DFT results

formula, space group, case, expt., functional, remark, electron affinity [eV]
MgGeO3, C2/m, "(100) surface, 21.3 Å film", -, DFT (PBEsol), -, 4.52
(110)-oriented chalcopyrite AgInSe2 surface, I-42d, 10.9 Å thick layer, -, DFT (PBE), -, 4.70
α-SnSe, Pnma, "sheet, 2-layer-thick film", "SnSe (orthorhombic (GeS-type, Pnma)): electron affinity = 4.03 eV ((100) face, photoemission plus optical absorption)", HSE06@PBE, -, 3.37
Al3BiAsSb, P3m1, "(11-20) surface, 8.6 Å film", -, r2SCAN+rVV10, -, 4.03
(010)-oriented brookite TiO2 surface, Pbca, 9.2 Å thick layer, "TiO2 (rutile, P42/mnm): electron affinity = 4 eV", DFT-LDA, -, 5.73
(11-20)-oriented ordered Mg0.4Zn0.6S surface, R3m, 7.7 Å thick layer, -, WC, -, 3.14
(11-20)-oriented ordered In0.8Al0.2P0.2As0.8 surface, R3m, 4.3 Å thick layer, -, DFT (PBE), -, 3.58
alpha-PtO2, P-3m1, "sheet, number of layers: 1", -, DFT-LDA, -, 5.46
CdHgS2, R3m, "(11-20) surface, 8.3 Å film", -, DFT (PBE), -, 4.56
(100)-oriented Al2B3N5 surface, C2, 12.5 Å thick layer, -, HSE06@PBE, -, 1.56
ordered Hf0.5Zr0.5S2, -, sheet, -, DFT (r2SCAN), -, 5.19
(100)-oriented Nb2O5 surface, Pmmn, 9.5 Å thick layer, Nb2O5 (phase not stated): electron affinity = 4.25 eV, PBE0@PBE, -, 3.14
GeSb2SeTe3, R3m, "sheet, 1 layer", -, DFT-LDA, -, 4.98
(010)-oriented ordered In0.5Ga0.5P0.5As0.5 surface, Pm, 14.2 Å thick layer, -, DFT (PBEsol), -, 4.09
ZrPt3SeS7, -, sheet, -, DFT (r2SCAN), doubtful, 5.26
TiPtSiGe, Pmn21, "(100) surface, 3.7 Å film", -, DFT (PBE), -, 4.06
(0001)-oriented corundum-type In2S3 surface, -, 8.8 Å thick layer, -, PBE+D3(BJ), -, 5.12
KO4Cl, Pnma, "(001) surface, 7.3 Å film", -, HSE06@PBE, -, 1.24
rutile HfO2, P42/mnm, "(001) surface, 4.8 Å film", HfO2 (phase not stated): electron affinity = 2.5 eV, HSE06@PBE, -, 1.91
(100)-oriented In2GaP3 surface, I-4m2, 8.1 Å thick layer, -, RPBE, -, 3.86
(11-20)-oriented ordered GeS0.5Te0.5 surface, R3m, 8.0 Å thick layer, -, DFT (PBE), -, 4.01
(001)-oriented Na4OBr2 surface, I4/mmm, 7.3 Å thick layer, -, DFT-LDA, -, 2.34
tiemannite (HgSe), -, "(110) surface, 11.1 Å thick layer", -, PBE+D3(BJ), -, 4.92
alpha-As2Te3, C2/m, "(100) surface, 13.9 Å film", -, DFT (PBEsol), -, 4.37
PtTeS, -, sheet, -, DFT (PBE), -, 4.33
(110)-oriented HfPtS2Se2 surface, Imm2, 5.3 Å thick layer, -, RPBE, -, 5.23
(10-10)-oriented ordered Sn0.25Ge0.75 surface, P-3m1, "H-passivated thin film, t = 14.4 Å", -, PBE0+D3(BJ)-ATM, -, 3.40
In2AlAs3, P3m1, "(11-20) surface, 6.4 Å film", -, HSEsol, -, 4.51
(10-10)-oriented wurtzite AlP surface, P6_3mc, 10.0 Å thick layer, -, DFT-LDA, -, 4.06
(11-20)-oriented ordered Ga0.5Al0.5As surface, P3m1, 8.0 Å thick layer, -, r2SCAN+D4, -, 3.80
NaBiCl4, C2/m, "sheet, number of layers: 1", -, HSEsol, -, 4.62
(110)-oriented Zn3SO2 surface, Cmc2_1, 15.3 Å thick layer, -, HSE06@PBE, -, 4.43